Calculated properties

Calculations on LiSi (I41/a) with DFT (PBEsol) yield a cell volume per atom of 15 Å³/atom. In the lab, it shows a volume of 15.70 Å³/atom (293 K, diffraction).
Calculations on Ni3BaP3 (Pm-3n) with r2SCAN meta-GGA yield a cell volume per atom of 17 Å³/atom.
Calculations on AgKCs2Cl6 (Fm-3m) with r2SCAN+rVV10 yield a cell volume per atom of 31 Å³/atom.
Calculations on RbLiS (P4/nmm) with r2SCAN+rVV10 yield a cell volume per atom of 23 Å³/atom. When it is measured, the volume is 23.67 Å³/atom (diffraction).
Calculations on ZrTeSe (P3m1) with r2SCAN+D4 yield a cell volume per atom of 29 Å³/atom.
Calculations on SnCoZr (P-62m) with DFT (PBE) yield a cell volume per atom of 18 Å³/atom. As measured, it has a volume of 17.48 Å³/atom (diffraction).
Calculations on MnCl4 (P2/c) with r2SCAN+rVV10 yield a cell volume per atom of 23 Å³/atom.
Calculations on Hg2Ca (P6/mmm) with r2SCAN meta-GGA yield a cell volume per atom of 25 Å³/atom.
Calculations on VCrAlS4 (Imma) with r2SCAN meta-GGA yield a cell volume per atom of 18 Å³/atom.
Calculations on FeCs3Cl5 (I4/mcm) with r2SCAN+U+rVV10 yield a cell volume per atom of 34 Å³/atom.
With HSE06 hybrid DFT, we obtain for RhK2O2 (Immm) a cell volume per atom of 17 Å³/atom.
Calculations on ScSeCl (Pmmn) with r2SCAN+rVV10 yield a cell volume per atom of 25 Å³/atom.
Calculations on ScVCl6 (C2/c) with r2SCAN+U+rVV10 yield a cell volume per atom of 24 Å³/atom.
Calculations on PdLi2C2 (P-3m1) with r2SCAN meta-GGA yield a cell volume per atom of 13 Å³/atom.
With r2SCAN meta-GGA, we obtain for Pd4BiSb12 (P1) a cell volume per atom of 26 Å³/atom.
Calculations on ThMnSe3 (Cmcm) with r2SCAN+rVV10 yield a cell volume per atom of 24 Å³/atom. Experiment gives it a volume of 23.95 Å³/atom (diffraction).
Calculations on Eu3Ge2 (P4/mbm) with DFT (PBE) yield a cell volume per atom of 28 Å³/atom.
With r2SCAN meta-GGA, we obtain for wurtzite InN a cell volume per atom of 16 Å³/atom. As measured, it has a volume of 15.39 Å³/atom (diffraction).
Calculations on Na4WO5 (I4) with r2SCAN meta-GGA yield a cell volume per atom of 12 Å³/atom.
With DFT (PBE), we obtain for ReHfBN (Cmcm) a cell volume per atom of 11 Å³/atom.
Calculations on Pr3Mg5Te8 (P3m1) with r2SCAN meta-GGA yield a cell volume per atom of 34 Å³/atom.
Calculations on Ni5Zr3Ca2Sb5 (Imm2) with DFT (PBE) yield a cell volume per atom of 20 Å³/atom.
With r2SCAN+rVV10, we obtain for AgRa2Sb (Fm-3m) a cell volume per atom of 38 Å³/atom.
Calculations on TiNaCs2F6 (Fm-3m) with r2SCAN meta-GGA yield a cell volume per atom of 17 Å³/atom. When TiNaCs2F6 (P-3m1) is measured, the volume is 17.47 Å³/atom (diffraction).